DFT results

## Sb<sub>2</sub>S<sub>3</sub> (space group No. 166)
PET-OMat-S+D3(BJ) (machine-learned potential) results
cell volume per atom: 23.9 Å³ per atom
experiment: Sb2S3 (Pnma): volume = 24.41 Å³/atom (diffraction)

## BiCu (space group No. 194)
PBEsol results
unit cell dimension a: 4.343 Å
unit-cell edge length c: 5.091 Å
crystal density: 10.88 g cm⁻³
⟨d<sub>NN</sub>⟩: 2.679 Å
shortest Cu–X distance (X in the first shell): 2.545 Å
longest Cu–neighbour distance in the first coordination sphere: 2.812 Å

## Fe<sub>4</sub>PtO<sub>5</sub> (space group No. 10)
r2SCAN results
max. atomic spin moment m<sub>s</sub>: 3.680 Bohr magnetons

## Co (space group Fm-3m)
rSCAN results
calculated band-gap energy: 0.00 eV
experiment: band gap = 0 eV (A1, metallic, no gap)

## Ti<sub>2</sub>Na<sub>2</sub>Sb<sub>2</sub>O (space group No. 139), +3.6% isotropic strain within the (110) plane
LDA results
magnetic moment per atom: 0.00 Bohr magnetons per atom

## ε-InSe, +1.5% isotropic strain within the (0001) plane
LDA results
calculated band-gap energy: 0.00 eV
experiment: unstrained InSe (P-6m2): band gap = 1.31 eV (4 K, near-band-edge photoluminescence peak)

## PtVTe<sub>4</sub> (space group No. 12)
PBE+D3(BJ) results
magnetic moment per atom: 0.25 Bohr magnetons per atom

## NaH2AlCO5 (space group Imma), +2% uniaxial strain along [001], other dimensions held
PET-OMat-S (machine-learned potential) results
ΔE vs. the undeformed cell: 1.070 meV atom⁻¹
uniaxial tensile stress (negative in compression): 1.679 GPa

## InP, under biaxial strain of +1% in the (001) plane, other dimensions fixed
AM05 results
calculated min. direct gap: 0.290 eV
experiment: unstrained InP (F-43m): band gap = 1.35 eV (300 K)

## Al<sub>4</sub>NiPtRu<sub>2</sub> (space group No. 6)
PBE results
mean radius of the first coordination shell around the aluminum site: 2.595 Å

## shandite-type Sn<sub>2</sub>Co<sub>3</sub>S<sub>2</sub>, under biaxial strain of +4.5% in the (10-10) plane, other dimensions fixed
MACE-MPA-0 (machine-learned potential) results
ΔE vs. the undeformed cell: 40.13 meV atom⁻¹
half-trace of the in-plane stress tensor (compression negative): 7.793 GPa

## Fe<sub>2</sub>Ba<sub>3</sub>Si<sub>4</sub>O<sub>14</sub> (space group No. 5)
r2SCAN results
max. atomic spin moment m<sub>s</sub>: 4.090 Bohr magnetons

## Zr<sub>2</sub>CaSrO<sub>6</sub> (space group No. 123)
PBEsol results
effective mass of electrons: 0.49 m0

## NiCuF<sub>4</sub> (space group No. 65), uniaxially strained by -3% along [100]
PBE results
remark: doubtful
electronic DOS in a window of about ±0.2 eV centered on the Fermi energy: 0.555 states/eV per atom
spin polarization ratio near the Fermi energy: 93.94 %
max. atomic spin moment m<sub>s</sub>: 1.546 Bohr magnetons
ΔE vs. the undeformed cell: 5.701 meV atom⁻¹
uniaxial tensile stress (negative in compression): -4.990 GPa

## GaAlN2 (space group P3m1), P3m1 order with 33% unlike pairs
PBE results
calculated band-gap energy: 2.60 eV

## spinel Al<sub>2</sub>CdS<sub>4</sub>
revPBE+D3(BJ) results
cell volume per atom: 19.1 Å³ per atom
experiment: Al2CdS4 (I-4): volume = 22.82 Å³/atom (diffraction)

## Ta<sub>4</sub>C (space group No. 221)
LAK results
remark: doubtful: it includes the strain energy of another functional's geometry
formation energy per atom: -0.24 eV per atom

## PbRb<sub>2</sub>GeO<sub>4</sub> (space group No. 5), lattice parameters set to Cs<sub>2</sub>PbGeO<sub>4</sub> values
mBJ results
remark: doubtful
effective mass of electrons: 2.12 m0

## PtSn<sub>2</sub>S<sub>6</sub> (space group No. 164)
GLLB-SC results
effective mass of electrons: 0.43 m0

## InBNP (space group P3m1), -2.4% biaxial strain in the (0001) plane, other dimensions held
PBE+D3 results
ΔE vs. the undeformed cell: 16.37 meV atom⁻¹
half-trace of the in-plane stress tensor (compression negative): -8.270 GPa

## In2Au2O3S3 (space group C2)
PBEsol results
calculated band-gap energy: 0.39 eV

## rhodochrosite (MnCO₃) (space group No. 167), -0.5% biaxial strain in the (10-10) plane
PBE results
magnetic moment per atom: 0.00 Bohr magnetons per atom

## ordered Cd<sub>0.5</sub>Hg<sub>0.5</sub>S (space group No. 156), uniaxially strained by -2% along [11-20]
HSE03 results
calculated min. direct gap: 0.876 eV

## ordered Ga<sub>0.75</sub>Al<sub>0.25</sub>P (space group No. 160), +2.4% isotropic strain within the (0001) plane
GFN1-xTB (tight binding) results
cell volume per atom: 23.0 Å³ per atom